First-principles data

MnRhPt₁₄ (Amm2); r2SCAN; E_f -0.1 eV/atom
C₉H₁₂O₈Zn (P1̄); r²SCAN+rVV10; B/G 2.72; vl 4.21 km/s; vt 2.09 km/s; average elastic wave velocity vm 2.35 km/s; θ_Debye 336 K; amorphous limit of the lattice thermal conductivity 1.1 W/(m·K)
K3In2As3 (Cmce); r²SCAN + spin-orbit coupling; hole-band spin splitting 0.00 meV; linear spin-splitting coefficient for holes 0.00 eV Å; spin splitting ΔCB 0.00 meV; CB spin-splitting coefficient α 0.00 eV Å
Ta₃Cr₈In (P3m1); r2SCAN; In 5p orbital occupancy per atom 2.4; indium 5p band centre (filled states only, Fermi level at zero) -3.44 eV
Ba₂Hg(BO₃)₂ (C2/m); HSE06; calculated smallest direct gap 2.95 eV; calculated electronic band gap Eg with SOC included 2.91 eV; calculated minimum direct band gap with spin-orbit coupling 2.91 eV
CaPt₂InSn (P2₁/m); r2SCAN (remark: metallic, and in good metals electrons carry most of the heat); B/G 8.93; vl 3.40 km/s; vt 1.06 km/s; average elastic wave velocity vm 1.21 km/s; θ_Debye 128 K; amorphous limit of the lattice thermal conductivity 0.39 W/(m·K)
ZnCo₂F₆ (P3̄1m); r²SCAN+U; B/G 2.80; vl 5.81 km/s; vt 2.86 km/s; average elastic wave velocity vm 3.21 km/s; θ_Debye 425 K; amorphous limit of the lattice thermal conductivity 1.3 W/(m·K)
Y₃Os₂O₁₀ (P1̄); r2SCAN; N(EF) including spin-orbit coupling 0.11 per eV per atom; cohesive energy including spin-orbit coupling 6.26 eV/atom
Ba₂Sr₃Au₄ (P2₁/c); r2SCAN; Ba 5p orbital occupancy per atom 6.0; barium 5p band centre (filled states only, Fermi level at zero) -14.43 eV; Au 5d orbital occupancy per atom 9.9; gold 5d band centre (filled states only, Fermi level at zero) -4.71 eV
KLiTmF₅ (P2₁/c); HSE06 (remark: 4f levels left out); calculated band-gap energy 9.6 eV
colusite Cu₁₃Ge₃MoS₁₆; r2SCAN; interband contribution to ε2 at 3 eV 5.4; interband contribution to ε2 at 5 eV 6.9
CoNiPt₂ (Pmmm); r2SCAN; interband contribution to ε2 at 0.5 eV 62; interband contribution to ε2 at 0.75 eV 51; interband contribution to ε2 at 1 eV 44; interband contribution to ε2 at 1.25 eV 39; interband contribution to ε2 at 1.5 eV 34; interband contribution to ε2 at 2 eV 27
FrAs₄O₆Cl (P6/mmm); r²SCAN+rVV10; Cl 3p orbital occupancy per atom 5.7; chlorine 3p band centre (filled states only, valence band top at zero) -0.97 eV
CrAu₁₄In (Amm2); r2SCAN; In 5p orbital occupancy per atom 2.5; indium 5p band centre (filled states only, Fermi level at zero) -4.33 eV
RhPt₆Ag (P4/mmm); r2SCAN; d(log moment)/d(log volume) 2.36; hydrostatic bulk modulus 238 GPa
MgFe₄Ge₆ (I4̄2m); r2SCAN; Fe 3d orbital occupancy per atom 7.0; iron 3d band centre (filled states only, Fermi level at zero) -2.24 eV; Ge 4s orbital occupancy per atom 1.5; germanium 4s band centre (filled states only, Fermi level at zero) -8.73 eV; Ge 4p orbital occupancy per atom 2.8; germanium 4p band centre (filled states only, Fermi level at zero) -3.70 eV
ThAs₂ (Pnma); r2SCAN; real part of the dielectric constant at a wavelength of 633 nm 18; optical dielectric constant (imaginary part, 633 nm) 20
Cu₂Al₂Te₃S (C2); r²SCAN+rVV10; B0 65 GPa
Co₄Nb₂O₉ (P3̄c1); HSE06; max abs(m) in Co atomic spheres 2.61 μB; vs lab value: ordered moment = 2.82 μB (for Co, at 5 K, by neutron diffraction, on a single crystal)
Na₂Ag₂HfTe₄ (C2/m); r²SCAN+rVV10; interband contribution to ε2 at 3 eV 5.8; interband contribution to ε2 at 5 eV 9.9
Pd3GeBi2 (Cmc21); r2SCAN; EFG Vzz (Ge) 6.14 ×10²¹ V/m²; ηQ(Ge) 0.96; Ge quadrupolar coupling constant CQ (absolute value) 29.1 MHz; highest-frequency Ge NQR line 4.46 MHz; EFG Vzz (Bi) 38.5 ×10²¹ V/m²; ηQ(Bi) 0.65
CeSeF (P4/nmm); r2SCAN; in-plane (ab) hole effective mass 4.0 m₀
BiIn₂MoO₈ (Cmmm); r2SCAN; N(EF) 0.13 per eV per atom
NiVTe₂ (Cmce); r²SCAN+rVV10; size of the spin moment per vanadium atom with spin-orbit interaction included 1.72 μB
Ba2MgBiSb (Cmc21); r²SCAN+rVV10; calculated smallest direct gap 1.14 eV; calculated electronic band gap Eg with SOC included 0.69 eV
Li₄Tb₃DyTe₈ (R3̄m); r²SCAN+rVV10; Li–Te nearest-neighbor distance 3.03 Å; Dy–Te nearest-neighbor distance 3.07 Å; Tb–Te nearest-neighbor distance 3.08 Å
Ba₂PdBi₃ (Pmm2); r²SCAN+rVV10; N(EF) 0.37 per eV per atom
CsPdPS₄ (I4/mcm); r²SCAN+rVV10; electron DOS effective mass 1.5 m₀; CB effective density of states at 300 K 4.8e+19 per cm³; E_CB2 − E_CB1 0.43 eV; mh 3.0 m₀; mdh* 6.0 m₀; NV (300 K) 3.7e+20 per cm³
Nb₅Si₂As (I4/mcm); r2SCAN; partial DOS of Nb 4d states at EF per eV and Nb atom 0.70; partial DOS of Si 3p states at EF per eV and Si atom 0.095; partial DOS of As 4s states at EF per eV and As atom 0.012; partial DOS of As 4p states at EF per eV and As atom 0.080
Rh₂CuAl₄ (P4/mmm); r2SCAN; interband contribution to ε2 at 0.5 eV 55; interband contribution to ε2 at 0.75 eV 49; interband contribution to ε2 at 1 eV 19; interband contribution to ε2 at 1.25 eV 9.8; interband contribution to ε2 at 1.5 eV 5.6; interband contribution to ε2 at 2 eV 3.4
HgCr2S4 (Fd-3m); r2SCAN; conduction-band effective mass 0.13 m₀
VPd₆In (P4/mmm); r2SCAN; avg. Bader vol. (V) 10.1 Å3; avg. Bader vol. (Pd) 16.2 Å3; avg. Bader vol. (In) 14.6 Å3